Simulation summary

[HSE06+D3] Tl2S in P-3m1: volume = 29 Å³ per atom [experimental value: volume = 28.71 Å³/atom (diffraction)]
[r2SCAN meta-GGA] CuGaI4 in I-4: net magnetic moment = 0.0 μB per atom
[our DFT code (PBE)] Pt3Ru on the Ru(0001) substrate at a temperature of 250 °C and a pressure of 100 Pa: lowest exchange energy with the second layer = 0.68 eV, barrier of O + H = 0.64 eV, log10 of the cleaning time in seconds = -4.72
[r2SCAN+rVV10] NaNO2 in Imm2: net magnetic moment = 0.0 μB per atom
[HSE06 hybrid DFT] TlAlO2 in R32: theoretical least direct gap = 3.80 eV, density = 7.29 g/cm³, energy above competing phases = -4 meV/atom
[our DFT code (LDA)] Pb in a dilute Ag–Pb alloy at 250 °C and −0.5 GPa (remark: positive pressure is hydrostatic tension): solute-vacancy binding energy = 0.439 eV, exchange barrier = 0.383 eV, attempt frequency = 1.74 THz, log10 of the solute's D in cm²/s = -17.30
[VASP (PBEsol with hybrid band edges)] 10^20.7 cm⁻³ Nb-doped MoS2 from growth at 700 °C and anion share 0.7 (remark: in holes, at the solubility limit): log10 of the doping limit per cm³ = 19.44
[r2SCAN+D4] Bi2CdO4 in C2/m: net magnetic moment = 0.0 μB per atom
[r2SCAN meta-GGA] Na3PO4 in R3c: volume = 13 Å³ per atom
[our DFT code (r2SCAN)] GaAs with an AlAs content of 40% and beryllium doping of 10^19 cm⁻³, for a growth temperature of 650 °C and an anion share of 0.7: log10 of the holes per cm³ = 19.00, acceptor level = 0.0352 eV, supersaturation = -0.427 eV
[r2SCAN meta-GGA] SmRhSb in Pnma: volume = 22 Å³ per atom
[r2SCAN meta-GGA] Ti4NbSn3 in P-31m (remark: the magnetic order is undecided): largest atomic moment = 0.08 μB, magnetisation = 0.02 T, size of the spin polarisation at Fermi level = 15 %, lead of parallel spins over the best other order = 0.0 meV per magnetic atom
[HSE06 defect energies in mass-action equilibrium] 10^16.1 cm⁻³ Li-doped Cu2O from growth at 890 °C and anion share 1 (remark: a lower limit): log10 of the solubility per cm³ = 21.50
[our DFT code (PBE-D3)] SiHF2(NMe2), 450 °C: saddle energy on oxide = 0.16 eV, reaction energy on oxide = -0.54 eV, log10 of the selectivity for oxide = 2.76, log10 of the exposure that coats the hole, in Pa·s = 3.25, log10 of the slower surface's coated share = -2.27
[DFT (PBE)] ζ′-Au5Sn, (11-20) surface plane: surface energy = 0.5 J/m²
[r2SCAN meta-GGA] BiCd2O2(PO4) in Cmc21: net magnetic moment = 0.0 μB per atom